La2MgCu2 (P4/mbm): calculated and measured properties

### Volume
| source | value | notes |
|---|---|---|
| r2SCAN meta-GGA | 24.67 Å³/atom | calculated |
| DFT (PBEsol) | 23.59 Å³/atom | calculated |
| MACE-MPA-0 (machine-learned potential) | 24.56 Å³/atom | calculated |
| PBE+D3 | 24.23 Å³/atom | calculated |
| DFT (PBE) | 24.87 Å³/atom | calculated |
| r2SCAN+rVV10 | 24.3 Å³/atom | calculated |
| SevenNet-0 (machine-learned potential) | 24.47 Å³/atom | calculated |
| expt. | 24.86 Å³/atom | diffraction |

### Lattice constant a
| source | value | notes |
|---|---|---|
| r2SCAN meta-GGA | 7.974 Å | calculated |
| DFT (PBE) | 7.93 Å | calculated |
| expt. | 7.921 Å | diffraction |
| expt. | 7.919 Å | Mo2FeB2 type |

### Lattice constant c
| source | value | notes |
|---|---|---|
| DFT (PBE) | 3.955 Å | calculated |
| r2SCAN meta-GGA | 3.872 Å | calculated |
| expt. | 3.97 Å | Mo2FeB2 type |